First-principles data

According to vdW-DF-cx, the Ba-Pt-Zn compound BaPtZn (P6_3/mmc) (+2% uniaxial strain along [11-20], other dimensions held) has a DOS within ~0.2 eV of E_F of 0.432 states/eV per atom.
At the DD-r2SCANH level, rhombohedral perovskite potassium niobium oxide (+1.5% uniaxial strain along [11-20]) shows a calculated energy gap of 4.0 eV.
According to PBEsol, Ac2AlInTe4 (actinium aluminum indium telluride) (Pm) has a m_h* (harmonic average over directions) of 0.265 m0, a polycrystalline shear modulus in the Voigt-Reuss-Hill approximation of 27.63 GPa, a Young's modulus (Voigt–Reuss–Hill average) of 69.58 GPa, a frequency of the highest optical mode at Γ in the computed cell of 266.2 cm-1, a formation energy referenced to the P21/m phases of AcAlTe2 and AcInTe2 of 8.704 meV per atom and a Voigt-Reuss-Hill Poisson ratio ν_VRH of 0.259.
At the mBEEF level, RbLi2F3 (rubidium lithium fluoride) (Immm) shows a cell volume per atom of 12 Å3/atom.
At the Stillinger-Weber (force field) level, Zn4S3Te (R3m) (-4.5% uniaxial strain along [0001], other dimensions held) shows a total energy per atom referenced to zero strain of 22.01 meV per atom and a longitudinal stress in uniaxial tension (+) or compression (−) of -7.543 GPa.
At the WC level, the V-Cr-W compound VCrW (I4mm) shows a calculated energy gap of 0.0 eV.
According to r2SCAN+SOC, the Nb-Ag-In compound NbAgIn2 (P4/mmm) has a formation energy of 0.0 eV/atom.
According to r2SCAN+SOC, Na2LiFe3O6 (sodium lithium iron oxide) (C2/m) has a max. atomic spin moment m_s of 4.118 Bohr magnetons and a largest single-atom μ_orb (magnitude) of 0.014 Bohr magnetons.
According to PBEsol, Rb2TlPO4 (Imm2) (on the lattice of K2TlPO4) has a total (electronic + ionic) dielectric constant of 17.
According to vdW-DF-C09, Sr3Fe2O5 (strontium iron oxide) (Immm) (at 2 GPa) has a DOS within ~0.2 eV of E_F of 0.534 states/eV per atom, a spin polarisation near the Fermi level of -62.24 % and a max. atomic spin moment m_s of 2.720 Bohr magnetons. Experiment gives Sr3Fe2O5 (Immm) an ordered moment of 2.76 μB (for Fe, at 1.4 K, by neutron diffraction, on a powder).
According to PBEsol, the V-Mo compound V4Mo (R-3m) (at 8 GPa) (remark: without LO-TO splitting) has a highest Γ-point phonon frequency of 284 cm-1.
According to PBEsol, Sr2Li2SSeF2 (P4mm) has a minimum optical phonon frequency ω_min at the Γ point (imaginary modes negative) of 88.72 cm-1, a direction-averaged optical dielectric constant of 4.030, a polarization-averaged long-wavelength refractive index of 2.007 and a n_e − n_o of -0.116.